Na5InS4 in P21/m, biaxially strained by +1.5% in the (010) plane | PET-MAD-S 1.6 (machine-learned potential) | volume per atom 23.6 Å^3/atom
HgZnSTe in R3m, +1% uniaxial strain along [11-20] | GGA-PBE | volume per atom 28.1 Å^3/atom
CdZnH2F2 in Cmmm, P = 15 GPa | optB88-vdW | volume per atom 10.3 Å^3/atom
fcc iron in Fm-3m | PW91 (remark: not the ground state) | volume per atom 10.6 Å^3/atom [measured: volume = 11.89 Å³/atom (diffraction)]